{"compound": "ordered WIn₀.₅Ga₀.₅O₄", "space_group": "Imm2, #44", "system": "under 4.5 GPa pressure", "method": "LAK", "average DOS within approximately ±0.4 eV of the Fermi level [states/eV per atom]": 0.437}
{"compound": "KMgBi", "space_group": "P4/nmm, #129", "method": "PET-MAD-S 1.6 (machine-learned potential)", "lowest optical-branch frequency at the BZ center (negative for an imaginary mode) [cm⁻¹]": 60.41, "isotropic average of the lattice thermal conductivity tensor at 300 K [W/m-K]": 2.887, "κ_L (⊥ c, 300 K) [W/m-K]": 3.782, "lattice thermal conductivity parallel to c (300 K) [W/m-K]": 1.098, "average κ_L at 300 K (isotopically pure) [W/m-K]": 2.921, "measured": "thermal conductivity 3.4 W/(m K) (single crystal, in the basal plane, 300 K, steady-state heater and sink), thermal conductivity 0.929 W/(m K) (single crystal, along c, 300 K, steady-state heater and sink)"}
{"compound": "MgLaAg₂Hg₂", "space_group": "P3̄m1, #164", "method": "HSE06", "theoretical E_g [eV]": 0.00}
{"compound": "Ag₂ZrF₆", "space_group": "P3̄1m, #162", "method": "r2SCAN", "remark": "doubtful: two programs disagree under PBEsol", "lattice constant c [Å]": 5.245}